At the r²SCAN level, a neutral Ga-on-Sn antisite in La5Ga2Sn [I4/mcm] (32-atom cell, from the pure elements) shows a ΔEf of 1.0 eV.
According to r²SCAN, a trigonal Li2ZrF6(11-20) slab (d_slab = 7.5 Å) has an average nearest-neighbor distance of 1.892 Å, a slab thickness between the outermost nuclei of 6.408 Å and a smallest interatomic separation of 1.716 Å.
At the PBEsol level, Mg2Sn2GeO8 [C2/m, monoclinic] shows a V/N of 12 Å³ per atom.
At the r²SCAN+SOC level, TaPd2 [I4/mmm, tetragonal] shows a V/N of 16 Å³ per atom. In the lab, TaPd2 (Immm) shows a volume of 15.36 Å³/atom (diffraction).
According to optB88-vdW, AgAuP2O4 [Pm, monoclinic] (remark: doubtful: it includes the strain energy of another functional's geometry) has a formation energy of -1.1 eV atom⁻¹.
At the GW (G0W0@PBE) level, K5RbBr6 [Cm, monoclinic] shows a calculated band-gap energy of 6.6 eV.
According to PBEsol, a Pt atom occupying an Ir lattice site in UIr2Ge2 [I4/mmm, tetragonal] (1 out of 10) (remark: not the ground state) has an a of 4.053 Å, a c-axis length of 10.40 Å, a ⟨dNN⟩ (dopant site, 4-fold coordination) of 2.491 Å and a relative change in volume per atom of 0.179 %.
According to HSE06, a Sb atom occupying an As lattice site (site 2 of 3) in Ca2TiNi3As4 [C222, orthorhombic] (1 out of 12) has a substitution energy E_sub of 0.8 eV.
According to HSE06, a Ba3In2O4S2(101) slab [I4/mmm, tetragonal] (d_slab = 12.7 Å) has a calculated minimum vertical band gap of 1.454 eV.
According to optPBE-vdW, an YbZnSn(11-20) slab [P63mc, hexagonal] (d_slab = 9.2 Å) (remark: doubtful: it includes the strain energy of another functional's geometry) has a surface energy of 1.0 J/m^2.
At the r²SCAN level, a La2CoAg(010) slab [P21/m, monoclinic] (d_slab = 6.7 Å) shows an average nearest-neighbor distance of 2.501 Å, a slab thickness between the outermost nuclei of 4.740 Å and a smallest interatomic separation of 2.140 Å.
At the LDA level, Fe3Co2Ni5 [P3m1, trigonal] shows a near-Fermi-level density of states (DOS, window half-width ≈ 0.4 eV) of 1.478 states/eV per atom, a spin polarization near the Fermi level of -18.00 % and a maximum atom-resolved spin moment of 2.148 μB.
At the PBEsol level, CaMgCu [P21/c, monoclinic] shows a compression modulus of 43 GPa.
At the r²SCAN+SOC level, a BaSr2Mg2In2(11-20) slab [R-3m, rhombohedral] (d_slab = 5.2 Å) shows an electron affinity χ of 2.7 eV.
At the BEEF-vdW level, a NiPS(110) slab [Pca21, orthorhombic] (d_slab = 7.7 Å) shows a work function Φ of 5.4 eV.
According to HSE06, the (100) surface of AuAsTe [C2/m] (11.5 Å film) has a near-Fermi-level density of states (DOS, window half-width ≈ 0.2 eV) of 0.100 states/eV per atom.
According to OFR2, Mg13Ag2 [P-1, triclinic] has a near-Fermi-level density of states (DOS, window half-width ≈ 0.4 eV) of 0.356 states/eV per atom.
At the PBEsol level, an O atom occupying a N lattice site in a sheet of AlB2N3 (O doping level: 16.7%) shows a total spin magnetic moment of the cell of 1 μB and a maximum atom-resolved spin moment of 0.087 μB.
At the r²SCAN level, a Mg atom occupying a Nb lattice site in A15 Nb3Ge [Pm-3n, cubic] (Mg doping level: 16.7%) shows a near-Fermi-level density of states (DOS, window half-width ≈ 0.4 eV) of 0.656 states/eV per atom.
According to optPBE-vdW, a Fe atom occupying a Ga lattice site (next to 1 In, 1 S and 2 Se) in a sheet of InGa3Se3S (1 out of 12) (remark: doubtful: it includes the strain energy of another functional's geometry) has a substitution energy E_sub of 1.6 eV.
At the HSE06 level, a RuRh2Pd(11-20) slab [R-3m, rhombohedral] (d_slab = 4.0 Å) (remark: doubtful: it includes the strain energy of another functional's geometry) shows a surface energy of 2.3 J/m^2.
According to GAM, the (10-11) surface of TaPd3 [P63/mmc] (13.2 Å film) has a near-Fermi-level density of states (DOS, window half-width ≈ 0.2 eV) of 0.537 states/eV per atom.
At the PBEsol level, SnSi3C2Ge2 [C2, monoclinic] shows a calculated largest Eg near the Fermi energy of 0.261 eV and a calculated ε(lowest unoccupied) − ε(highest occupied) of 0.261 eV.
At the SevenNet-0 (machine-learned potential) level, the (100) surface of Ni5Ga2Sb [I4/mmm] (5.6 Å film) shows a surface energy of 1.2 J/m^2.
At the LDA level, NbSe5 [Cmcm] (remark: doubtful) shows a near-Fermi-level density of states (DOS, window half-width ≈ 0.4 eV) of 0.401 states/eV per atom.
According to HSE06, a ZrAgAl(110) slab [I4mm, tetragonal] (d_slab = 10.7 Å) has a calculated band-gap energy of 0.0 eV.
At the OFR2 level, Ag substituting for Au (next to 12 Au) in NiAu3 [P4/mmm] (1 in 24) shows a near-Fermi-level density of states (DOS, window half-width ≈ 0.4 eV) of 0.918 states/eV per atom.
At the HSE06 level, Hf5Si4 [P63/mcm, hexagonal] shows a formation energy of -0.8 eV atom⁻¹.
According to r²SCAN, CaRhFeAsP [C2, monoclinic] (remark: doubtful: it relaxed to a cell whose proportions differ from the given one's by over 8%) has a near-Fermi-level density of states (DOS, window half-width ≈ 0.4 eV) of 0.435 states/eV per atom and a ΔH_mix relative to CaRhFeP2 (I-4m2) and CaRhFeAs2 (I-4m2) of -4.463 meV per atom.
At the MACE-MPA-0 (machine-learned potential) level, a MgCdZn2O4(100) slab [I-4m2, tetragonal] (d_slab = 6.6 Å) shows a surface energy of 0.5 J/m^2.
According to AM05, Ag substituting for Pd (10-fold site) in Pd2GeSi [P4mm] (1 in 16) has a near-Fermi-level density of states (DOS, window half-width ≈ 0.4 eV) of 0.324 states/eV per atom.
According to PBEsol, BaFe2Se4 [I4/m, tetragonal] (remark: not the ground state; doubtful) has a V/N of 22 Å³ per atom.